RhCo4 (space group I4/m, #87)
functional: BLYP
density of states within about 0.4 eV of the Fermi level: 1.311 states/eV per atom
spin polarisation near the Fermi level: -59.12 %
largest spin moment on one atom: 1.761 μB

NiB (space group I4_1/amd, #141)
functional: r2SCAN+SOC
density of states within about 0.2 eV of the Fermi level: 0.550 states/eV per atom

InP, +1.8% shear strain between [001] and [110]
functional: Vashishta (force field)
remark: without LO-TO splitting
top optical phonon: 322 cm⁻¹
expt.: unstrained InP (zinc blende, F-43m): highest zone-centre phonon 302 cm⁻¹ (confocal micro-Raman)

PbSnO3 (space group Cmcm, #63)
functional: r2SCAN+rVV10
energy of formation: -1.6 eV per atom

wulfenite (PbMoO4) (space group I4_1/a, #88), at 6 GPa
functional: PBEsol
lowest optical phonon at the zone centre (negative if imaginary): 64.00 cm⁻¹
mean lattice thermal conductivity at 300 K: 2.458 W/(m K)
lattice thermal conductivity across the c axis at 300 K: 2.563 W/(m K)
lattice thermal conductivity along the c axis at 300 K: 2.249 W/(m K)
mean lattice thermal conductivity at 300 K with a single isotope of each element: 2.465 W/(m K)
expt.: PbMoO4 (I41/a) at ambient pressure: thermal conductivity 1.5 W/(m K) (295 K, quoted from Pinnow et al.), thermal conductivity 1.5 W/(m K) (along c); PbMoO4 (scheelite, I41/a) at ambient pressure: thermal conductivity 1.5 W/(m K) (single crystal, 298 K)

Zr2InN (space group R3m, #160)
functional: MACE-MPA-0 (machine-learned potential)
shear modulus (Hill average): 66.87 GPa
Young's modulus (Hill average): 173.7 GPa
elastic constant C11: 229.3 GPa
elastic constant C12: 92.18 GPa
elastic constant C13: 101.7 GPa
elastic constant C33: 249.0 GPa

Ca2ZnNi2 (space group Immm), +0.8% biaxial strain in the (100) plane
functional: PBEsol
volume: 19 Å³ per atom

TaPd (space group P4/nmm, #129), -1.5% biaxial strain in the (001) plane
functional: r2SCAN+rVV10
volume: 16 Å³ per atom

Sr2RuGa (space group R3m, #160), -0.75% biaxial strain in the (0001) plane
functional: PET-MAD-S 1.6 (machine-learned potential)
remark: without LO-TO splitting
top optical phonon: 244 cm⁻¹

Ti4CN3 (space group I4/mmm)
functional: PET-OMat-S (machine-learned potential)
energy of formation: -1.6 eV per atom

NiAs-type MgSe (space group P6_3/mmc, #194)
functional: LDA
mean electronic relative permittivity: 6.772
long-wavelength refractive index (mean over directions): 2.602
birefringence (extraordinary less ordinary index): 0.002
expt.: MgSe (phase not stated): refractive index 2.44 (at 589 nm); MgSe (rock-salt, Fm-3m): electronic permittivity 5.95

Ag2HgSiS4 (space group I-42m, #121)
functional: PBEsol
volume: 22 Å³ per atom

Pt6SnSb (space group Fm-3m, #225)
functional: HSE06
remark: doubtful: it includes the strain energy of another functional's geometry
energy of formation: -0.4 eV per atom

Ti2Al2CN (space group Imm2)
functional: PBEsol
density of states within about 0.2 eV of the Fermi level: 0.480 states/eV per atom
shear modulus (Hill average): 95.26 GPa
Young's modulus (Hill average): 239.0 GPa
Drude plasma energy (mean over directions): 3.649 eV
resistivity times mean free path, ρλ (mean over directions): 14.93 10⁻¹⁶ Ω m²
Poisson's ratio (Hill average): 0.255

ReNbB2 (space group Amm2, #38)
functional: AM05
density of states within about 0.2 eV of the Fermi level: 0.432 states/eV per atom
mean Fermi velocity: 5.819 10⁵ m/s

BeMg3Te3S (space group Cm, #8)
functional: r2SCAN
mean electronic relative permittivity: 5.156
long-wavelength refractive index (mean over directions): 2.271

Cu6TaVTe8 (space group P-4m2, #115)
functional: LDA+U
volume: 24 Å³ per atom

CsHS (space group P21/m), on the lattice of CsHSe
functional: r2SCAN
mean distance to the nearest neighbour: 2.020 Å
mean distance from the S site to its first shell of neighbours: 1.345 Å

Nb2V3Fe (space group R-3m, #166), +1.5% biaxial strain in the (0001) plane
functional: SevenNet-l3i5 (machine-learned potential)
volume: 15 Å³ per atom

Ba2Au (space group Amm2, #38)
functional: r2SCAN
density of states within about 0.2 eV of the Fermi level: 0.827 states/eV per atom
mean Fermi velocity: 3.596 10⁵ m/s
Drude plasma energy (mean over directions): 2.915 eV
resistivity times mean free path, ρλ (mean over directions): 26.61 10⁻¹⁶ Ω m²

RbZnGaBr6 (space group P312, #149)
functional: PET-OMAD-S (machine-learned potential)
volume: 33 Å³ per atom

BaSr3SbBr5 (space group Imm2, #44)
functional: HSE06
remark: doubtful: it includes the strain energy of another functional's geometry
energy of mixing from Sr4SbBr5 and Ba4SbBr5 in the C2/m structure: -3.503 meV/atom

delafossite YCuO2 (space group R-3m), -2% uniaxial strain along [11-20]
functional: HISS
computed smallest direct gap: 4.622 eV

NiAg7 (space group Fm-3m)
functional: PBEsol
bulk modulus: 129 GPa